First-principles data

[PBE+D3(BJ)] hexagonal MoVS2Se2 in P-6m2, (0001) plane strained biaxially by -0.75%: mean density of states in a window of roughly ±0.2 eV centred on EF = 0.437 states/eV per atom, spin polarization P close to the Fermi level = -39.83 %, largest on-site spin moment = 0.624 μB, total energy per atom referenced to zero strain = 1.608 meV/atom, average in-plane stress (tensile positive) = -1.724 GPa
[GGA-PBEsol] calcio-olivine (C2S), (100) plane strained biaxially by -2%: effective mass of electrons = 0.55 m₀
[PET-OMat-S (machine-learned potential)] orthorhombic silver gallium ditelluride (AgGaTe2) in Ama2: total-energy difference E − E(ordered I-42d) = 42.98 meV/atom
[r²SCAN+D3(BJ)] orthorhombic NbW2MoSe8 in Pmm2, (010) plane strained biaxially by +1.5% (remark: doubtful: the average over energy may be far from the value at the Fermi level itself, and can even change the other way): mean density of states in a window of roughly ±0.4 eV centred on EF = 0.234 states/eV per atom
[GGA-PBE] rhombohedral In4AlP3As2 in R3m, (0001) plane strained biaxially by -1.6%: strain along the (0001) plane normal = 0.881 %
[GGA-PBE] cubic CoCu in Pm-3m: volume per atom = 11.5 Å³ per atom
[PBE+D3(BJ)] ordered MgCl0.5Br1.5, two-dimensional (2D) nanosheet: ionization potential (IP) = 7.31 eV
[GGA-PBE] monoclinic SnGe2Se3 in C2/m, +2.25% biaxial strain parallel to (010), zero out-of-plane strain: average nearest-neighbour interatomic distance = 2.815 Å, minimum distance from Sn to its nearest neighbors = 2.879 Å, maximum distance from Sn to its first-shell neighbors = 3.232 Å
[r²SCAN] Ti3Pt3Ge2Si in I-4m2: calculated bandgap = 1.09 eV
[GGA-PBE] AsSbSeTe2, two-dimensional (2D) nanosheet, biaxial in-plane strain ε = +1.5%: ionization potential (IP) = 5.06 eV
[RPBE] tetragonal NiAl2 in I4/mmm, (001) plane strained biaxially by +0.5%: calculated bandgap = 0.00 eV
[GGA-PBEsol] monoclinic ordered Mg0.4Zn0.6O in Cm, +4.5% shear deformation between [010] and [001]: calculated smallest valence-to-conduction band gap at the same k-point = 1.461 eV [observed: Mg0.4Zn0.6O (alloy, wurtzite, P63mc): optical gap = 4.35 eV (film, 298 K, direct-gap plot, excitonic edge, barrier layer, optical transmittance)]
[GGA-PBE] tetragonal TaRu2Al in P4/mmm: mean density of states in a window of roughly ±0.2 eV centred on EF = 0.239 states/eV per atom, average vF = 4.530 10⁵ m/s, G_VRH = 120.2 GPa, E_Hill = 306.9 GPa, elastic modulus C11 = 396.4 GPa, elastic modulus C12 = 148.2 GPa
[GGA-PBEsol] monoclinic ordered Hf0.25Zr0.75N in C2/m, ε_[100] = -2.4%, uniaxial: lattice constant a = 14.04 Å, b = 3.127 Å, cell length c = 10.75 Å, calculated density = 9.120 g/cc, average nearest-neighbour interatomic distance = 2.243 Å, minimum distance from Hf to its nearest neighbors = 2.222 Å
[r²SCAN] monoclinic Ti4NbN5 in C2/m, (010) plane strained biaxially by +2%: maximum distance from Ti to its first-shell neighbors = 2.189 Å, strain along the (010) plane normal = -1.308 %
[DFT-LDA] hexagonal ordered Zr0.5Ti0.5N in P-6m2, (0001) plane strained biaxially by -1.5%: mean density of states in a window of roughly ±0.2 eV centred on EF = 0.284 states/eV per atom, average vF = 4.461 10⁵ m/s, total energy per atom referenced to zero strain = 10.13 meV/atom, average in-plane stress (tensile positive) = -9.981 GPa
[GW (G0W0 from LDA)] rock-salt LiCl in Fm-3m, -2% biaxial strain in the (001) plane: calculated smallest valence-to-conduction band gap at the same k-point = 9.268 eV [observed: unstrained LiCl (Fm-3m): optical gap = 8.6 eV (lowest absorption peak)]
[RPBE] orthorhombic PbGeSSe in Pmn21: calculated bandgap = 0.50 eV
[DFT-LDA] tetragonal RuNiGa2 in P4/mmm: ΘD (elastic) = 425.0 K
[r²SCAN] tetragonal niobium monoarsenide (NbAs) in I41md, ε_[100] = +3%, uniaxial: total energy per atom referenced to zero strain = 9.163 meV/atom, applied uniaxial stress (σ > 0 for tension) = 5.476 GPa
[CHGNet 0.3.0+D3(BJ) (machine-learned potential)] tetragonal Sr2HfSnO6 in P4/m: volume per atom = 13.6 Å³ per atom
[PET-OMAD-S (machine-learned potential)] monoclinic ordered Mg0.125Zn0.875O in C2/m, (001) plane strained biaxially by -1%: volume per atom = 9.6 Å³ per atom
[GGA-PBEsol] α-elemental boron in R-3m, -2.4% biaxial strain parallel to (10-10), zero out-of-plane strain (remark: without LO-TO splitting): ω_max(Γ) = 1261 cm-1
[r²SCAN] trigonal Cd4SSe2Te in P3m1, (0001) plane strained biaxially by -1.5%: lattice constant a = 4.305 Å, cell length c = 14.46 Å, calculated density = 5.488 g/cc, average nearest-neighbour interatomic distance = 2.629 Å, minimum distance from Se to its nearest neighbors = 2.648 Å, maximum distance from Se to its first-shell neighbors = 2.660 Å
[GGA-PBEsol] zincblende Si0.5Ge0.5 in F-43m, (110) plane strained biaxially by +3.6%: lowest zone-centre optic mode frequency (negative when imaginary) = 372.7 cm-1
[GGA-PBEsol] trigonal ordered CdS0.5Te0.5 in P3m1, (0001) plane strained biaxially by +1.5%: strain along the (0001) plane normal = -1.274 %
[HSE] orthorhombic ordered Si0.125Ge0.875 in Amm2, ε_[010] = +2%, uniaxial: calculated bandgap = 0.33 eV
[r²SCAN] tetragonal KBiZr2O6 in P4/mmm: volume per atom = 14.1 Å³ per atom
[r²SCAN] monoclinic W3Ge2Si4 in Cm, +2.25% biaxial strain parallel to (100), zero out-of-plane strain (remark: doubtful): mean density of states in a window of roughly ±0.2 eV centred on EF = 0.107 states/eV per atom, total energy per atom referenced to zero strain = 23.36 meV/atom
[GGA-PBE] antiperovskite Sc3AlN: bulk modulus = 109 GPa
[GGA-PBE] Ni5Zn2Al3 in P4/mmm, +1% biaxial strain in the (100) plane: volume per atom = 12.2 Å³ per atom
[SevenNet-l3i5 (machine-learned potential)] monoclinic MgCdZn2O4 in Pm, (001) plane strained biaxially by -1.6%: total energy per atom referenced to zero strain = 3.092 meV/atom, average in-plane stress (tensile positive) = -2.289 GPa